Computed values

Formula & Symmetry & Case & Functional & Remark & Volume [Å³ per atom] & experiment \\
\hline
Mo2IrPt5 & Amm2 & - & PET-OMat-S (machine-learned potential) & - & 15.4 & - \\
silver calcium germanide Ag$_{2}$CaGe & No. 225 & - & vdW-DF-C09 & - & 19.4 & - \\
Ru4NiCu5 & P3m1 & - & DFT (r2SCAN) & - & 12.5 & - \\
intermetallic VNb$_{7}$ & No. 123 & - & DFT (r2SCAN) & - & 17.5 & - \\
intermetallic Hg$_{2}$InBi$_{5}$ & No. 8 & - & DFT (PBEsol) & - & 28.7 & - \\
barium bismuth arsenide Ba$_{3}$BiAs$_{4}$ & No. 71 & - & hybrid DFT (HSE06) & - & 33.7 & - \\
CsCl-type AgLi & Pm-3m & - & DFT (PBEsol) & - & 15.0 & volume 15.90 Å³/atom (diffraction) \\
intermetallic Ti$_{4}$RuAu & No. 123 & - & DFT (r2SCAN) & - & 16.1 & - \\
BiSbSi$_{2}$O$_{7}$ & No. 5 & - & hybrid DFT (HSE06) & - & 13.6 & - \\
rubidium silver titanium selenide Rb$_{2}$Ag$_{2}$TiSe$_{4}$ & No. 21 & - & DFT (PBEsol) & - & 27.8 & - \\
intermetallic NpCu$_{4}$Al$_{8}$ & No. 139 & - & DFT (PBEsol) & - & 14.8 & - \\
lutetium scandium antimonide Lu$_{3}$ScSb$_{4}$ & No. 221 & uniaxial strain ∥ [111]: +1.5% & rMS-RPBEl & - & 27.5 & - \\
BaSeP$_{2}$O$_{8}$ & No. 12 & (001) biaxial strain, ε = -4.5% & DFT (PBEsol) & - & 13.1 & - \\
TiCu2Al5 & I4/mmm & - & HSE12 & - & 14.3 & - \\
intermetallic Hf$_{4}$Ru$_{5}$In & No. 123 & - & vdW-DF3-opt1 & - & 16.5 & - \\
intermetallic SnFe$_{3}$ & No. 221 & - & OFR2 & - & 13.4 & SnFe3 (P63/mmc): volume 13.98 Å³/atom (diffraction) \\
double perovskite Ba$_{2}$MoNiO$_{6}$ & - & - & DFT (r2SCAN) & not the ground state & 13.0 & volume 13.03 Å³/atom (diffraction) \\
intermetallic CaCoSn & No. 129 & - & DFT (LDA) & doubtful & 20.6 & - \\
vanadium nickel germanide VNiGe & No. 62 & - & SevenNet-l3i5 (machine-learned potential) & - & 13.2 & - \\
ruthenium sulfide RuS$_{2}$ & No. 164 & - & r2SCAN+D3(BJ) & - & 16.6 & RuS2 (Pa-3): volume 14.72 Å³/atom (diffraction) \\
titanium cobalt germanide TiCo$_{4}$Ge$_{3}$ & No. 139 & - & AM05 & - & 11.8 & - \\
cerium cobalt nickel arsenide CeCoNiAs$_{2}$ & No. 129 & uniaxial strain ∥ [110]: -1.2% & DFT (r2SCAN) & - & 15.9 & - \\
Co5Pd4 & I4/mmm & - & DFT (PBEsol) & - & 12.4 & - \\
intermetallic Ir$_{8}$Ni$_{3}$ & No. 12 & uniaxial strain ∥ [001]: -0.75% & DFT (PBEsol) & - & 13.1 & - \\